- ScRhIn [Pnma]: r²SCAN cell volume per atom 19 Å3/atom
- MgHPO3·6H2O [R3]: r2SCAN+rVV10 cell volume per atom 8 Å3/atom [observed: volume = 8.66 Å³/atom (293 K, diffraction)]
- C3H5N [Pnma]: r2SCAN+rVV10 cell volume per atom 9 Å3/atom [observed: volume = 10.02 Å³/atom (100 K, diffraction)]
- Sr7CaCo2Fe6O24 [Amm2]: r2SCAN+U cell volume per atom 11 Å3/atom
- La8AuZn2 [C2/m]: r²SCAN cell volume per atom 31 Å3/atom
- Rb4OsO4 [I4/m]: r²SCAN cell volume per atom 21 Å3/atom
- HfZrBiP [P-3m1]: r²SCAN cell volume per atom 22 Å3/atom
- La3Ag7Si4 [C2/m]: r²SCAN cell volume per atom 21 Å3/atom
- Sc2FeIn8 [P4/mmm]: r²SCAN cell volume per atom 22 Å3/atom
- La2Ta2O5Se2 [I4/mmm]: r²SCAN cell volume per atom 18 Å3/atom
- La2Cu2Zn3 [C2/m]: r²SCAN cell volume per atom 20 Å3/atom
- Tl4CePm3S8 [R-3m]: r2SCAN+rVV10 cell volume per atom 27 Å3/atom